Computed values

PBE run on LiCaSnNbO6 in F-43m finished: computed E_gap = 3.55 eV
EAM (force field) run on MoCo2 in Fd-3m, (001) in-plane biaxial strain of +1.2% finished: cell volume per atom = 13.2 Å³ per atom
PET-OMAD-S (machine-learned potential) run on HfWO5 in Cm, (100) in-plane biaxial strain of +1% finished: cell volume per atom = 14.3 Å³ per atom
PBE run on LiCuB2Si2 in P-3m1, pressurized to 3 GPa finished: unit-cell edge length a = 3.404 Å, unit cell dimension c = 7.157 Å, calculated density = 3.429 g cm⁻³, mean NN distance = 2.190 Å, average of the 12 shortest interatomic distances from the Cu site = 2.626 Å
PBE run on MnCoNi6 in P4/mmm, under biaxial strain of +1.6% in the (001) plane, other dimensions fixed finished: computed E_gap = 0.00 eV
revTPSS run on CoNiB in Fmmm, (100) in-plane biaxial strain of -3.6% finished: electronic DOS in a window of about ±0.2 eV centered on the Fermi energy = 0.812 states/eV per atom, spin polarisation near the Fermi level = -36.15 %, highest spin moment of any atom = 0.762 μB, E(ε) − E(0) = 40.49 meV per atom, avg. in-plane stress (+ = tension) = -21.92 GPa
LDA run on ordered In0.5Al0.5P in P-4m2, +0.8% [001] uniaxial strain finished: cell volume per atom = 22.2 Å³ per atom
PBE run on fcc iridium in Fm-3m finished: cell volume per atom = 14.5 Å³ per atom; vs observed: volume = 14.15 Å³/atom (diffraction)